First-principles data

According to PBE0@PBE, monoclinic ReKO4 (space group C2/c) has a calculated maximum gap around the Fermi energy of 6.371 eV and a calculated energy gap between occupied and unoccupied states of 6.371 eV.
According to LDA, aluminum at the germanium position in trigonal GeSi5 (space group P-3m1) (sublattice concentration 1/8) has a calculated maximum gap around the Fermi energy of 0.277 eV and a calculated energy gap between occupied and unoccupied states of 0.000 eV.
According to AM05, arsenic at the oxygen position (site 4 of 6) in trigonal YLa3O6 (space group P3m1) (sublattice concentration 1/18) has a calculated maximum gap around the Fermi energy of 2.314 eV and a calculated energy gap between occupied and unoccupied states of 0.045 eV.
According to r²SCANh, tetragonal ordered Hf0.5Zr0.5O2 (space group I-4m2) has a calculated maximum gap around the Fermi energy of 5.520 eV and a calculated energy gap between occupied and unoccupied states of 5.520 eV.
According to B3LYP, monoclinic B6P5N (space group Cm) has a calculated maximum gap around the Fermi energy of 2.765 eV and a calculated energy gap between occupied and unoccupied states of 2.765 eV.
At the HSE06@PBE level, a neutral missing selenium atom in tetragonal ordered ZnSe0.5S0.5 (space group P-4m2) (32-atom supercell) shows a calculated maximum gap around the Fermi energy of 2.566 eV and a calculated energy gap between occupied and unoccupied states of 2.566 eV.
At the PBE0@PBE level, 2H-MoSe2 shows a calculated maximum gap around the Fermi energy of 1.849 eV and a calculated energy gap between occupied and unoccupied states of 1.849 eV. Experiment gives it a band gap of 1.09 eV.
At the PBEsol+U level, orthorhombic NbScPb2O6 (space group Amm2) shows a calculated maximum gap around the Fermi energy of 2.652 eV and a calculated energy gap between occupied and unoccupied states of 2.652 eV. Experiment gives NbScPb2O6 (alloy, Pm-3m) a band gap of 3.2 eV (optical absorption edge).
At the HSE03 level, Sb substituting for As (site 2 of 2) in Ga3Al3P4As2 (space group Pmm2) (1 in 4) shows a calculated maximum gap around the Fermi energy of 1.604 eV and a calculated energy gap between occupied and unoccupied states of 1.604 eV.
According to HSE06@PBE, Zn substituting for B in CaB2H8 (space group P42/m) (12.5% Zn) has a calculated maximum gap around the Fermi energy of 2.559 eV, a calculated energy gap between occupied and unoccupied states of 1.070 eV, a net spin magnetisation per cell of 0.997 μB and a largest on-site spin moment of 0.106 μB.
According to PBE0, selenium at the iodine position in tetragonal AgO4I (space group I-42m) (sublattice concentration 1/4) (remark: doubtful) has a calculated maximum gap around the Fermi energy of 1.464 eV, a net spin magnetisation per cell of 0.005 μB and a largest on-site spin moment of 0.077 μB. Experimentally, undoped AgO4I (I41/a) has a band gap of 1.69 eV (direct).
According to PBE0, phosphorus at the nitrogen position (site 3 of 4) in rhombohedral ScGa5N6 (space group R3) (sublattice concentration 1/12) has a calculated maximum gap around the Fermi energy of 3.513 eV and a calculated energy gap between occupied and unoccupied states of 3.513 eV.